Task: estimate the PET-OMAD-S (machine-learned potential) result for Ca4Ag2PbBi in R-3m, rhombohedral.
Answer: bulk modulus B_0 40 GPa

Task: estimate the PET-OMat-S (machine-learned potential) result for Al4SbAs2P in P-42m, tetragonal.
Answer: bulk modulus B_0 64 GPa

Task: estimate the MACE-MPA-0+D3(BJ) (machine-learned potential) result for lead metagermanate in Cmcm, orthorhombic.
Answer: bulk modulus B_0 113 GPa
Measurements on PbGeO3 (Pm-3m) find a bulk modulus of 196 GPa (powder, Birch-Murnaghan fit to diamond-anvil-cell P-V data).

Task: estimate the MACE-MPA-0 (machine-learned potential) result for SMoO6 in P4/mmm.
Answer: bulk modulus B_0 186 GPa

Q: What does PET-OMat-S (machine-learned potential) give for ScInN2 in R-3m, rhombohedral?
A: The bulk modulus B_0 is 176 GPa.

Q: What does PET-OMat-S (machine-learned potential) give for Hf3Si3N8 in R-3m?
A: The bulk modulus B_0 is 231 GPa.

Q: What does PET-OMat-S (machine-learned potential) give for TiTa3Ru4 in Cmmm, orthorhombic?
A: The bulk modulus B_0 is 237 GPa.

Q: What does PET-OMat-S (machine-learned potential) give for WMoSi4 in P2, monoclinic?
A: The bulk modulus B_0 is 205 GPa.

Q: What does SevenNet-l3i5 (machine-learned potential) give for PbAl2ZrO6 in P-3m1?
A: The bulk modulus B_0 is 143 GPa.

Q: What does PET-OMat-S+D3(BJ) (machine-learned potential) give for InGa3Te2Se2 in P3m1?
A: The bulk modulus B_0 is 25 GPa.

Q: What does PET-OMat-S (machine-learned potential) give for LiAgNiTe2 in C2/m?
A: The bulk modulus B_0 is 40 GPa.

Task: estimate the EAM (force field) result for W6Ag in Fmmm, orthorhombic.
Answer: bulk modulus B_0 256 GPa

Task: estimate the PET-MAD-S 1.6 (machine-learned potential) result for Sc2InGa2N5 in R-3m, rhombohedral.
Answer: bulk modulus B_0 218 GPa

Q: What does PET-OMat-S (machine-learned potential) give for Mn2Fe5NiB4 in Pm?
A: The bulk modulus B_0 is 160 GPa.

Task: estimate the DFT (PBEsol) result for zinc(II) oxide.
Answer: bulk modulus B_0 147 GPa
Experimentally, it has a bulk modulus of 139.4 GPa (wurtzite).

Q: What does DFT (PBE) give for LiIrIn2 in Fm-3m?
A: The bulk modulus B_0 is 103 GPa.